Calculated properties

Calculations on PrNi5 in P6/mmm with HSEsol yield an atomic volume of 13.6 Å^3/atom. When it is measured, the volume is 14.12 Å³/atom (diffraction).
Calculations on D022 Pd$_3$Ta with OFR2 yield a formation energy of -0.50 eV atom⁻¹. In experiments on it, the formation enthalpy is -144.4 kJ/mol (direct synthesis calorimetry at 1473 K).
Calculations on Pb$_2$KCl$_5$ in #14 with DFT-LDA yield an atomic volume of 25.2 Å^3/atom. Measurements on it find a volume of 27.44 Å³/atom (diffraction).
Calculations on MnBr2 in P-3m1 with PBE+D3 (remark: D3 may have made this false) yield a spin moment per Mn atom of 4.36 μB. As measured, it has an ordered moment of 5 μB (trigonal, for Mn, 1.35 K).